Computed values

- MoSeTe (space group #187), -1% biaxial strain parallel to (0001): LDA V/N 21.6 Å³ per atom
- InAl4P5 (space group #160): PET-OMat-S (machine-learned potential) V/N 21.9 Å³ per atom
- MgGeN2 (space group P3m1): r²SCAN+D3(BJ) effective mass of electrons 0.17 m₀
- PbZnS2 (space group R-3m): PBEsol ΔEf -0.49 eV atom⁻¹
- TlCu2Br3 (space group #63): HSEsol theoretical smallest direct gap 3.196 eV
- Na4NCl (space group #187): PBE lattice parameter a 4.346 Å, calculated density 1.792 g/cc, average nearest-neighbour interatomic distance 2.596 Å
- TiMoAlC (space group #164), pressure: 2 GPa: r²SCAN DOS within ~0.2 eV of EF 0.292 states/eV per atom
- SiSn (space group #51), biaxially strained by +1.5% in the (001) plane, cell otherwise fixed: PBE total energy per atom referenced to zero strain 4.660 meV per atom, direction-averaged in-plane stress σip (positive for tension) 1.745 GPa
- CrMnSe2 (space group #164), pressure: 2.5 GPa: LDA (remark: not the ground state; doubtful: it relaxed to a cell whose proportions differ from the given one's by over 8%) theoretical band gap Eg 0.00 eV
- defect chalcopyrite ZnGa2Se4 (space group I-4), +3% biaxial strain in the (001) plane, other dimensions held: LDA mh* (harmonic average over directions) 0.277 m₀, total energy per atom referenced to zero strain 12.40 meV per atom, direction-averaged in-plane stress σip (positive for tension) 2.687 GPa
- Zr4SiGe3 (space group Pmm2): PET-OMat-S (machine-learned potential) polycrystalline shear modulus in the Voigt-Reuss-Hill approximation 47.71 GPa, E_VRH 123.8 GPa, ν_VRH 0.297, speed of sound (longitudinal, polycrystalline) 5.280 km s⁻¹, vt (polycrystal) 2.836 km s⁻¹, Debye temperature derived from elastic moduli 339.7 K
- Ge4SSe2Te (space group #6): rev-vdW-DF2 mh* (harmonic average over directions) 0.566 m₀
- CdMnTe2 (space group #47), +2.4% [010]/[100] shear strain: PBEsol (remark: doubtful) DOS within ~0.4 eV of EF 0.235 states/eV per atom
- La2Sn (space group #194): PBE frequency of the lowest Γ-point optical mode (negative values denote imaginary frequencies) 44.92 cm^-1
- Si6GeC5 (space group #157), -1% biaxial strain parallel to (0001): HSE06@PBE theoretical smallest direct gap 2.191 eV
- CaIn2Sn (space group #123): PET-OMAD-S (machine-learned potential) elastic constant C44 24.19 GPa, ν_VRH 0.288, speed of sound (longitudinal, polycrystalline) 3.399 km s⁻¹, vt (polycrystal) 1.853 km s⁻¹, Debye temperature derived from elastic moduli 210.2 K
- Ba2FeNbO6 (space group #123), +2.4% biaxial strain parallel to (001): vdW-DF-C09 DOS within ~0.2 eV of EF 0.281 states/eV per atom, spin polarization near EF -34.06 %, maximum spin magnetic moment on a single atom 3.348 μ_B
- ZrPtSe4 (space group P2/c), -1% biaxial strain in the (100) plane: PET-MAD-S 1.6+D3(BJ) (machine-learned potential) (remark: without LO-TO splitting) ω_max(Γ) 247 cm^-1
- HfTa2NbN4 (space group #187), +1.2% biaxial strain parallel to (0001): PET-OMat-S (machine-learned potential) V/N 11.2 Å³ per atom
- C49 HfSi2 (space group Cmcm): PBEsol DOS within ~0.2 eV of EF 0.225 states/eV per atom
- NbTiN2 (space group P3m1): PET-OMat-S (machine-learned potential) (remark: without LO-TO splitting) ω_max(Γ) 567 cm^-1
- FePtNi (space group I4mm): EAM (force field) (remark: without LO-TO splitting) ω_max(Γ) 277 cm^-1
- Bi2Sb2Te3Se3, sheet, -0.8% biaxial strain in its plane: PBE conduction band minimum below the vacuum level 4.77 eV
- Pb2FeNbO6 (space group #25), ferromagnetic configuration: r²SCAN theoretical band gap Eg 0.00 eV [measured: PbFe0.5Nb0.5O3 (perovskite, Cm): band gap 2.67 eV (ceramic)]